r2SCAN meta-GGA gives orthorhombic zirconium titanium oxide ZrTi₃O₈ [Immm] a volume of 11.0 Å³ per atom.

Measurements on Ti (P63/mmc) find a volume of 17.66 Å³/atom (diffraction). MACE-MPA-0 (machine-learned potential) gives alpha-titanium a volume of 17.3 Å³ per atom.

As measured, ThNi2H2 (P6/mmm) has a volume of 10.25 Å³/atom (diffraction). DFT (PBEsol) gives hexagonal thorium nickel hydride ThNi₂H₂ [P6/mmm] a volume of 11.0 Å³ per atom.

DFT (PBEsol) predicts that tetragonal copper cadmium tin telluride Cu₂CdSnTe₄ [I4̄2m] (ε_biax = +1.2% in the (001) plane) has a volume of 29.6 Å³ per atom.

PET-OMat-S (machine-learned potential) gives rhombohedral Pb₅S₂Se₃ [R3̄m] (uniaxial strain ε = +0.5% along [112̄0]) a volume of 28.8 Å³ per atom.

DFT (PBE) predicts that wurtzite AlP [P63mc] (-1% biaxial strain in the (0001) plane) has a volume of 20.8 Å³ per atom.

r2SCAN meta-GGA gives HgZn2S3 [P3m1] (-0.5% biaxial strain in the (0001) plane) a volume of 21.5 Å³ per atom.

SevenNet-0 (machine-learned potential) predicts that trigonal calcium cadmium zinc antimonide CaCdZnSb₂ [P3m1] has a volume of 28.0 Å³ per atom.

In experiments on Ni3Sn4 (C2/m), the volume is 17.86 Å³/atom (diffraction). PET-OMat-S (machine-learned potential) predicts that Ni3Sn4 [C2/m] has a volume of 18.2 Å³ per atom.

DFT (PBE) predicts that RuCoNi2Si8 [P4mm] (+1% biaxial strain in the (001) plane) has a volume of 13.7 Å³ per atom.

BLYP gives tetragonal Ti₂CO₂ [I4̄m2] (under an applied pressure of 8 GPa) a volume of 12.3 Å³ per atom.

MACE-MPA-0 (machine-learned potential) predicts that trigonal GaTlPAs [P3m1] (uniaxial strain ε = -1% along [0001]) has a volume of 25.7 Å³ per atom.

r2SCAN meta-GGA predicts that monoclinic Co₄GeSi₃ [P2₁] (under an applied pressure of 10 GPa) has a volume of 10.5 Å³ per atom.

MACE-MPA-0 (machine-learned potential) predicts that trigonal scandium gallium aluminum nitride Sc₃Ga₂AlN₆ [P3m1] (ε_biax = +1.5% in the (0001) plane) has a volume of 13.1 Å³ per atom.

r2SCAN meta-GGA gives monoclinic hafnium zirconium nitride Hf₃Zr₂N₅ [C2/m] (uniaxial strain ε = -1% along [100]) a volume of 11.7 Å³ per atom.

MACE-MPA-0 (machine-learned potential) gives orthorhombic HfPbO₂S [Pmm2] (under an applied pressure of 12 GPa) a volume of 16.2 Å³ per atom.